MnNb2O6 (Pbcn): calculated and measured properties

### Static dielectric constant
| source | value | notes |
|---|---|---|
| PBE0 | 23.2 | calculated |
| HSE06 hybrid DFT | 23.3 | calculated |
| r2SCAN, with HSE06's ε∞ | 23.4 | calculated |
| DFT (PBE) | 29.3 | calculated |
| DFT-LDA | 29.5 | calculated |
| revPBE | 30.9 | calculated |
| r2SCAN+U and HSE06 | 22.7 | calculated |
| RPBE | 31.7 | calculated |
| HSEsol | 22 | calculated |
| B3LYP | 24.7 | calculated |
| DFT (PBEsol) | 28.3 | calculated |
| PBEsol+U | 23.9 | calculated |
| BLYP | 30.2 | calculated |
| r2SCAN+D4, with HSE06's ε∞ | 23.1 | calculated |
| experiment | 20.9 | ceramic, at 6.8 GHz |
| experiment | 22.4 | ceramic, microwave frequency |

### Volume
| source | value | notes |
|---|---|---|
| r2SCAN+U | 11.81 Å³/atom | calculated |
| r2SCAN0 | 11.62 Å³/atom | calculated |
| RPBE | 12.35 Å³/atom | calculated |
| HSEsol | 11.45 Å³/atom | calculated |
| DFT (PBEsol) | 11.41 Å³/atom | calculated |
| r2SCAN meta-GGA | 11.69 Å³/atom | calculated |
| B3LYP | 12.08 Å³/atom | calculated |
| revPBE | 12.24 Å³/atom | calculated |
| DFT (PBE) | 11.91 Å³/atom | calculated |
| PBE0 | 11.76 Å³/atom | calculated |
| BLYP | 12.31 Å³/atom | calculated |
| PBE+U | 12.22 Å³/atom | calculated |
| HSE06 hybrid DFT | 11.76 Å³/atom | calculated |
| DFT-LDA | 10.99 Å³/atom | calculated |
| experiment | 11.73 Å³/atom | diffraction |

### Density
| source | value | notes |
|---|---|---|
| r2SCAN+rVV10 | 5.37 g/cm³ | calculated |
| r2SCAN meta-GGA | 5.32 g/cm³ | calculated |
| HSE06 hybrid DFT | 5.28 g/cm³ | calculated |
| r2SCAN+U | 5.26 g/cm³ | calculated |
| experiment | 5.27 g/cm³ | columbite, X-ray density |
| experiment | 5.28 g/cm³ | manganocolumbite |